SrCd2I6 (P-3m1), gap: HSE06, wavelength: 589, thickness: 500 by HSE06 (with PBE's spin-orbit coupling added) => theoretical excess of the least direct gap over the band gap with spin-orbit coupling 0.08 eV
Be4AlS5 (I-4) by r2SCAN => theoretical band gap 0.00 eV
Na2RuNbO6 (R-3) by r2SCAN => density 4.46 g/cm³, energy above competing phases 3 meV/atom, cohesive energy 5.27 eV/atom
Sr2VSiO6 (Fm-3m) by r2SCAN (remark: the magnetic order is undecided) => largest atomic moment 0.77 μB, magnetisation 0.11 T, size of the spin polarisation at Fermi level 100 %, lead of parallel spins over the best other order 0.0 meV per magnetic atom
Fe3Al (P63/mmc) by PBE => magnetic moment 1.65 μB/atom [experiment: Fe3Al (Fm-3m): saturation moment per atom = 1.3 μB]
PuHf2O6 (P21/c) by HSE06 => theoretical least direct gap 2.95 eV
CaGeN2 (I-42d) by r²SCANh => theoretical least direct gap 4.09 eV, density 4.47 g/cm³
Sr2MnUO6 (Fm-3m) by r²SCAN+U => formation energy -3.04 eV/atom
LiTi2Tc (P4/mmm) by r2SCAN => volume 16.1 Å³/atom
EuTe (F-43m) by r²SCAN+rVV10 => density 4.80 g/cm³, energy above competing phases 426 meV/atom, cohesive energy 4.00 eV/atom [experiment: EuTe (phase not stated): density = 6.48 g/cm³ (298 K, cubic crystals)]
TlLuSe2 (R-3m) by r²SCAN+rVV10 => density 8.09 g/cm³, energy above competing phases -75 meV/atom
Cs2LiFe(CN)6 (Fm-3m) by r2SCAN => magnetic moment 0.06 μB/atom
Y2Rh3B3C2 (P4/nmm) by r²SCAN+rVV10 => density 7.17 g/cm³, energy above competing phases 29 meV/atom, cohesive energy 6.71 eV/atom, states at Fermi level 0.34 per eV per atom
RbAc2CuSe4 (Cmcm) by r²SCAN+rVV10 => theoretical least direct gap 1.39 eV
Ti3O4 (I4/mmm) by r2SCAN => formation energy -3.02 eV/atom
full-Heusler Co2ZrGa (Fm-3m) by r2SCAN => largest atomic moment 1.29 μB, magnetisation 0.00 T, size of the spin polarisation at Fermi level 0.0 %, lead of parallel spins over the best other order -71 meV per magnetic atom
wolframite-type ScTaO4 by PBE => volume 11.9 Å³/atom
Hg2CdO2(SO4) (P-1) by r2SCAN => volume 14.8 Å³/atom [experiment: volume = 14.59 Å³/atom (diffraction)]
CaCdClF3 (R3m) by r2SCAN => magnetic moment 0.00 μB/atom
CuReN2 (P-6m2) by HSE06 => theoretical band gap 1.34 eV
Sr2NBr (R-3m) by PBE => volume 25.0 Å³/atom [experiment: volume = 24.37 Å³/atom (diffraction)]
LiMn3O6 (Cm) by r²SCAN+U => volume 9.6 Å³/atom
CuW3Te2I3 (P-1), no spin by r²SCAN+rVV10 => theoretical band gap 1.36 eV
Mg2HfTiO6 (R3) by r²SCANh => theoretical band gap 5.25 eV